W3VC4 [Amm2] / HSE06 hybrid DFT / formation enthalpy -0.18 eV/atom
Ir5Ru [P4/mmm] / r2SCAN meta-GGA / ρ$_{ab}$ (phonon-limited, 300 K) 5.919 μΩ-cm / phonon-limited electrical resistivity ρ$_c$ at room temperature 7.396 μΩ-cm / electron-phonon coupling parameter 0.456 / electron MFP at room temperature 7.374 nm
Re1 Se2 Te2 W1 [P3m1] / r²SCAN+rVV10 / net magnetization 0.16 μ_B/atom
ordered Ba$_{0.5}$Ca$_{0.5}$Ag$_2$S$_2$ [C2/m] / PET-OMAD-S+D3(BJ) (machine-learned potential) / volume per atom 20.6 A^3/atom
ordered Sn$_{0.5}$Si$_{0.5}$HfO$_4$ [P2/m] / MACE-MPA-0 (machine-learned potential) (remark: without LO-TO splitting) / highest-frequency Γ mode without LO–TO splitting 816 cm^-1
As1 Be1 Cs1 [C2/m] / vdW-DF3-opt1 / theoretical minimum direct energy gap 1.686 eV
F2 H1 Li3 [Immm] / HSE06 hybrid DFT / theoretical E$_{gap}$ 7.36 eV
C6 La1 Rh3 Y2 [C2] / r2SCAN meta-GGA / mean separation ⟨d⟩ between yttrium and its 14 closest neighbors 2.904 Å / mean separation ⟨d⟩ between lanthanum and its 14 closest neighbors 2.927 Å
Cd4SnSb [P4/mmm], on the lattice of Mg4SnSb / HISS+SOC / theoretical E$_{gap}$ 0.00 eV
In1 Ir2 Zr1 [Fm-3m] / PBEsol+SOC / theoretical E$_{gap}$ 0.00 eV
Ag1 Ni2 W1 [P4/mmm] / MACE-MPA-0 (machine-learned potential) / volume per atom 14.0 A^3/atom
O1 S1 Zn2 [I-42d] / HSE06 hybrid DFT / a-axis length 4.997 Å / c-axis lattice parameter 9.897 Å / mass density 4.806 g/cm^3 / mean NN distance 2.088 Å / mean separation ⟨d⟩ between zinc and its 2 closest neighbors 2.007 Å
Cl6 Mg1 Zn2 [C2/m] / RS-DDH / theoretical E$_{gap}$ 7.25 eV
Ga3P2Sb [I-4m2], +2.4% biaxial strain in the (001) plane / TASK / theoretical E$_{gap}$ 1.16 eV; vs measured: Ga3P2Sb (alloy, F-43m): band gap = 1.7 eV (film, spectroscopic ellipsometry)
Al1 Mg6 Sn1 [P4/mmm] / mBEEF / formation enthalpy -0.06 eV/atom
ScCoC2 [Amm2], on the lattice of YCoC2 / r2SCAN meta-GGA / mean NN distance 1.818 Å / average of the 14 shortest interatomic distances from the Sc site 2.767 Å